Calculated properties

When KAuSe (space group Cmcm) is calculated with r2SCAN, the electron effective mass is 0.41 m_0. We ran r²SCAN+rVV10 on rhombohedral bismuth iron oxide (remark: doubtful) and found that its hole eff. mass (directional harmonic avg.) is 1.412 m_0. We ran PBEsol on Ru2PtMn (space group Pmmm) and found that its theoretical density is 14.28 g/cm³, its average nearest-neighbor distance ⟨dNN⟩ is 2.540 Å, its lattice parameter a is 2.642 Å, its length of lattice vector b is 3.717 Å, its c is 5.354 Å and its ⟨d⟩ from the Ru site to its 12 NNs is 2.650 Å. We ran r2SCAN on Nb2TiMo (space group P4/mmm) (+1% uniaxial strain along [001]) and found that its average lateral strain is -0.295 %. We ran PBEsol on Mo2Fe3Co (space group P63/mmc) and found that its volume is 11.7 Å³ per atom. We ran r2SCAN on ScInSi2O7 (space group Imma) (-2% biaxial strain in the (001) plane) and found that its volume is 9.1 Å³ per atom. When C2H4FNO (space group P-1) is calculated with LDA, the volume is 7.7 Å³ per atom. Experimentally, it has a volume of 9.67 Å³/atom (diffraction). When RbCdInCl6 (space group P312) is calculated with PBEsol, the K0 is 17 GPa. When Hg4SnSe2Te3 (space group Imm2) is calculated with PBEsol, the formation energy from the elements is -0.16 eV per atom. We ran r²SCAN+D3(BJ)-ATM on RbAg2AuSe2 (space group C2/m) and found that its volume is 29.2 Å³ per atom. We ran r²SCAN+D3(BJ) on 2H-TaS2 (space group P63/mmc) (+1% biaxial strain in the (0001) plane) and found that its mean density of states in a window of roughly ±0.2 eV centred on EF is 0.788 states/eV per atom, its strain energy per atom is 3.433 meV atom⁻¹ and its average in-plane stress (σxx + σyy)/2 (tensile > 0) is 2.693 GPa. When LaNiO2 (space group R-3m) (on the lattice of GdNiO2) is calculated with PBEsol, the calculated E_gap is 0.00 eV. We ran MACE-MPA-0 (machine-learned potential) on Ni2Fe (space group P2/m) (remark: without LO-TO splitting) and found that its highest-frequency Γ mode without LO–TO splitting is 255 cm⁻¹. When IrBiS (space group P213) is calculated with r²SCAN+D3(BJ)+SOC, the volume is 19.4 Å³ per atom. When InCu5 (space group P-3m1) is calculated with MACE-MPA-0 (machine-learned potential), the volume is 14.3 Å³ per atom. We ran Hartree-Fock on AgHF2 (space group P63/mmc) (remark: without LO-TO splitting) and found that its highest-frequency Γ mode without LO–TO splitting is 1648 cm⁻¹.